First-principles data

[PET-OMAD-S (machine-learned potential)] barium triselenide (BaSe3) (P-421m), under biaxial strain of +1.5% in the (001) plane: volume per atom = 27.6 A^3/atom [measured: unstrained BaSe3 (P-421m): volume = 28.15 Å³/atom (diffraction)]
[r²SCAN+rVV10] Mn-Fe-Pd-Ni compound MnFePd3Ni3 (P4mm), under biaxial strain of -0.5% in the (001) plane: net spin moment = 1.26 μ_B/atom
[GGA-PBEsol] Zr2N2ClBr, isolated sheet: length of lattice vector a = 3.608 angstrom, nearest-neighbor distance averaged over all atoms = 2.353 angstrom, vertical distance between the top and bottom atoms = 6.343 angstrom
[SevenNet-l3i5 (machine-learned potential)] defect chalcopyrite cadmium gallium selenide (I-4), under biaxial strain of -1.5% in the (001) plane: volume per atom = 26.8 A^3/atom [measured: unstrained CdGa2Se4 (I-4): volume = 25.28 Å³/atom (diffraction)]
[SevenNet-0+D3(BJ) (machine-learned potential)] As2Sb2SeTe5 (R3m): volume per atom = 28.3 A^3/atom
[LDA] Li-Zn compound LiZn (Pm-3m): electronic DOS in a window of about ±0.2 eV centered on the Fermi energy = 0.293 states/eV per atom, mean carrier speed at the Fermi energy = 11.09 10⁵ m/s, relative total energy (Fd-3m phase taken as zero) = 81.70 meV per atom
[LDA] MgZn2O3 (Cmc21), +3% biaxial strain in the (001) plane, other dimensions held: harmonic mean of the directional hole effective masses = 0.705 m_e
[PET-OMat-S (machine-learned potential)] In4Ga4As7Sb (Amm2), uniaxial [100] strain of -0.8%: volume per atom = 27.4 A^3/atom
[LDA] Fe-Co-Ni compound Fe5Co2Ni3 (P4/mmm): net spin moment = 1.78 μ_B/atom
[SevenNet-0 (machine-learned potential)] LaYGa2O6 (lanthanum yttrium gallium oxide) (P4/mmm): formation energy = -2.56 eV/atom
[r²SCAN] KLiMnF4 (potassium lithium manganese fluoride) (P63): net spin moment = 0.71 μ_B/atom
[PBE+U] BaFe3Mn4O12 (barium iron manganese oxide) (Im-3): net spin moment = 0.00 μ_B/atom
[rigid-ion Morse (force field)] cubic barium titanate, uniaxial [110] strain of -0.8%: elastic strain energy = 0.606 meV per atom, uniaxial stress σ (positive in tension) = -1.902 GPa
[GGA-PBE] Al2PSb (R3m): volume per atom = 25.3 A^3/atom
[PBE+D3(BJ)] Be2BiBr (beryllium bismuth bromide) (P3m1): crystallographic density D_x = 5.604 g/cm3, nearest-neighbor distance averaged over all atoms = 2.427 angstrom, length of lattice vector a = 4.048 angstrom, c-axis length = 6.408 angstrom, average nearest-neighbor distance at the 4-coordinate Br site = 2.511 angstrom
[PET-OMat-S (machine-learned potential)] β-mercury sulfide: longitudinal sound speed in the polycrystalline material = 3.127 km s⁻¹, speed of sound (shear waves, polycrystal) = 1.554 km s⁻¹, θ_D from the mean sound velocity = 173.1 K [measured: HgS (cinnabar, P3121): longitudinal speed of sound = 2.4 km/s, transverse speed of sound = 1.27 km/s; HgS (phase not stated): Debye temperature = 152 K (calorimetric, extrapolated to 0 K)]